First-principles data

strontium monotelluride (SrTe) in No. 194, (10-10) surface plane, 11.9 Å film / HISS+SOC / calculated minimum vertical band gap: 2.686 eV [expt.: bulk SrTe (Fm-3m): smallest direct gap 3.6 eV (optical spectroscopy)]
CoLa₂Ge₂ in No. 12, neutral v_La (8-fold site), 30-atom cell, from the pure elements / r2SCAN / energy of formation: 3.2 eV
Ge3Te4, (001) film, about 12 Å thick / LDA / average DOS within approximately ±0.2 eV of the Fermi level: 0.372 states/eV per atom
AuNaC₂ in No. 123 / PET-OMat-S (machine-learned potential) / atomic volume: 19 Å3/atom
RaO, (11-20) film, about 12 Å thick / PBEsol / length of lattice vector a: 6.715 angstrom / unit-cell edge length b: 6.725 angstrom / nearest-neighbor distance averaged over all atoms: 2.621 angstrom / z_max − z_min of the atomic positions: 9.980 angstrom
Ir₂MoTa in No. 123 / PBEsol / average DOS within approximately ±0.4 eV of the Fermi level: 0.766 states/eV per atom
TlGeSbBr6 in P312, (11-20) surface, 3.6 Å film / HSE06 / surface formation energy: 0.1 J/m2
Hf4ZrS5Se5 in Cm, sheet, 1 layer / HSE06+D3 / calculated minimum vertical band gap: 1.544 eV
Y3Fe2Ge7 in P2/m, Sb substituting for Ge (site 4 of 4), 1 in 14 / HSE06 (remark: doubtful: the average over energy may be far from the value at the Fermi level itself, and can even change the other way) / average DOS within approximately ±0.4 eV of the Fermi level: 0.432 states/eV per atom
Fe₄Pt₃Re in No. 42 / PBEsol (remark: not the ground state; doubtful) / density: 16.02 g cm⁻³ / nearest-neighbor distance averaged over all atoms: 2.540 angstrom / length of lattice vector a: 5.329 angstrom / unit-cell edge length b: 8.473 angstrom / cell length c: 9.136 angstrom / average distance d_avg from Re to the 12 nearest atoms: 2.631 angstrom
YSeO₃F in No. 11, (010) surface plane, 10.5 Å film / HISS / calculated bandgap: 6.1 eV
Al₂PAs in No. 156, neutral Asᵢ, 64-atom cell / PBEsol (remark: doubtful) / net μ_spin per cell: 0.104 μ_B / highest spin moment of any atom: 0.015 μ_B